DFT results

PBEsol run on orthorhombic zinc metasilicate in Amm2, #38 finished: K0 = 109 GPa; vs lab value: ZnSiO3 (ilmenite): bulk modulus 216 GPa (K' assumed 4, static compression XRD)
PET-OMAD-S+D3(BJ) (machine-learned potential) run on tetragonal MgGa2SnN4 in I-42m, #121 finished: K0 = 159 GPa
MACE-MPA-0 (machine-learned potential) run on trigonal Mg2Y2LuIn in P-3m1, #164 finished: K0 = 51 GPa
PBEsol run on Rh in Fm-3m finished: K0 = 297 GPa; vs lab value: bulk modulus 264 GPa (fcc, ultrasound)
PBEsol run on tetragonal MgZr2Al in P4/mmm, #123 finished: K0 = 90 GPa
SevenNet-l3i5 (machine-learned potential) run on tetragonal V2Pd5Pt in I4/mmm, #139 (remark: not the ground state) finished: K0 = 189 GPa
HSE06 run on orthorhombic TaTi3Au2 in Amm2, #38 finished: K0 = 159 GPa
PET-OMAD-S+D3(BJ) (machine-learned potential) run on monoclinic Pt2Br5ClI2 in Cm, #8 finished: K0 = 36 GPa